crystal & space group & system & functional & calculated electronic band gap [eV] & expt. \\
\hline
CoAgAl₂ & P4/mmm & under uniaxial strain of +1% in the [001] direction & LDA & 0.00 & - \\
AlIn₂GaO₆ & R3 & - & r²SCAN & 3.05 & - \\
HfTi3Si4 & Pmmm & +1% biaxial strain in the (001) plane & PBE & 0.00 & - \\
Ga₄Al₄P₇As & P3m1 & under uniaxial strain of +0.5% in the [0001] direction & PBE+D3 & 1.15 & - \\
InGaO₃ II & - & at p = 3 GPa & WC & 1.59 & InGaO3 (β-Ga2O3 type, C2/m) at ambient pressure: band gap = 3.3 eV (approximate) \\
CaB2I8 & P-3m1 & - & HSE06@PBE & 2.28 & - \\
CrPdOSe & Pm & - & WC & 0.00 & - \\
GeS & P6₃mc & - & PBE0 & 2.18 & GeS (phase not stated): band gap = 1.65 eV (direct) \\
TaVMoO₈ & Cm & +2% [001] uniaxial strain, lateral dimensions fixed & PBEsol & 1.07 & - \\
alpha-quartz SiO2 & P3221 & -4.5% biaxial strain in the (0001) plane & GW (G0W0@PBE) & 9.06 & unstrained SiO2 (quartz, P3121): band gap = 9.0 eV (approximate) \\
BN & P-6m2 & - & HSE03 & 5.39 & optical gap = 6.04 eV (deep-UV cryogenic micro-photoluminescence of the exciton) \\
YHf2TaO8 & I-4 & - & PBE & 3.92 & - \\